SeTeW, 2D sheet / r²SCAN / VBM depth below vacuum: 4.99 eV
F6K2MoNa in Fm-3m / GGA-PBE / highest spin magnetic moment among all atomic sites: 2.531 μB
Cu2Se2Tl in I4/mmm / GGA-PBEsol / formation energy per atom: -0.24 eV/atom; vs observed: formation enthalpy = -118.6 kJ/mol (298 K, EMF of cells with a Cu+ solid electrolyte)
PtSi2Ti in Pmn21, under biaxial strain of -1% in the (100) plane / GGA-PBE / electronic DOS in a window of about ±0.2 eV centered on the Fermi energy: 0.451 states/eV per atom / strain energy: 1.833 meV/atom / mean in-plane stress σ_∥ (positive = tensile): -1.938 GPa
cubic perovskite Br3CdCs / HSE06@PBE / calculated band-gap energy: 1.75 eV; vs observed: Br3CdCs (P63/mmc): optical gap = 4.1 eV (experimental value quoted from earlier work)
La2NiSiO6 in P4/mmm, at 3 GPa / GGA-PBEsol (remark: not the ground state) / net spin moment: 0.05 μ_B/atom
CuS2Zn in Pmc21, -2.25% axial strain along [100] at fixed cross-section / GGA-PBE / electronic DOS in a window of about ±0.2 eV centered on the Fermi energy: 0.625 states/eV per atom / strain energy: 3.286 meV/atom / uniaxial stress (tension positive): -2.413 GPa
Ce2MnN2Cl2 in I4/mmm, +3% uniaxial strain along [001] / MACE-MPA-0 (machine-learned potential) / strain energy: 0.171 meV/atom / uniaxial stress (tension positive): -0.497 GPa
BaSb2Ti in I4/mmm / GGA-PBE / cell volume per atom: 31.3 Å³ per atom
CdSe2Zn in P3m1, at 2 gigapascals / PET-MAD-S 1.6 (machine-learned potential) / cell volume per atom: 24.8 Å³ per atom
Cl6Cs2InLi in P4/mmm, under biaxial strain of +1.6% in the (001) plane, other dimensions fixed / MACE-MPA-0 (machine-learned potential) (remark: doubtful: it relaxed to a cell whose proportions differ from the given one's by over 8%) / strain energy: 2.581 meV/atom / mean in-plane stress σ_∥ (positive = tensile): 0.771 GPa
NbAs in I41md / GGA-PBE / cell volume per atom: 18.0 Å³ per atom; vs observed: volume = 17.39 Å³/atom (diffraction)
CoFe in Pm-3m / rSCAN / cell volume per atom: 11.4 Å³ per atom; vs observed: volume = 11.66 Å³/atom (diffraction)
rhombohedral BiAlO3 in R3c / GLLB-SC (remark: doubtful: the k-points may have missed a band edge, or a crossing of bands) / directionally averaged hole effective mass (harmonic mean): 1.892 m_e
BGaP2 in Ima2 / PET-MAD-S 1.6 (machine-learned potential) (remark: without LO-TO splitting) / highest optical phonon frequency at Γ: 709 cm⁻¹
TaMoN2 in P4/mmm / PET-OMat-S (machine-learned potential) / C44: 40.87 GPa / Poisson's ratio (Hill): 0.382